r2SCAN predicts that C4H9N4Sb (P-1) has a r2SCAN gap without the coupling of 2.76 eV.

In the lab, CdTe (P63mc) shows a band gap of 1.47 eV (film, UV-Vis absorption). r2SCAN gives wurtzite CdTe a r2SCAN gap without the coupling of 1.27 eV.

r2SCAN gives monoclinic barium cerium zirconium arsenide (Ba3Ce2ZrAs6) (C2/m) a r2SCAN gap without the coupling of 0.50 eV.

Experiment gives Bi1 Cl2 Cu1 S1 (Cmcm) a band gap of 1.44 eV (polycrystal, optical transmission). r2SCAN predicts that orthorhombic Bi1 Cl2 Cu1 S1 (Cmcm) has a r2SCAN gap without the coupling of 0.77 eV.

As measured, ZnMoO4 (P2/c) has a band gap of 3.17 eV (powder, diffuse reflectance). r2SCAN predicts that monoclinic zinc molybdenum oxide (ZnMoO4) (C2/m) has a r2SCAN gap without the coupling of 3.83 eV.

r2SCAN predicts that triclinic Br2 S1 Se1 Zr1 (P-1) has a r2SCAN gap without the coupling of 1.55 eV.

r2SCAN gives cubic francium silver hydride (FrAgH2) (Fd-3m) a r2SCAN gap without the coupling of 2.52 eV.

r2SCAN predicts that IF7 (Aea2) has a r2SCAN gap without the coupling of 2.69 eV.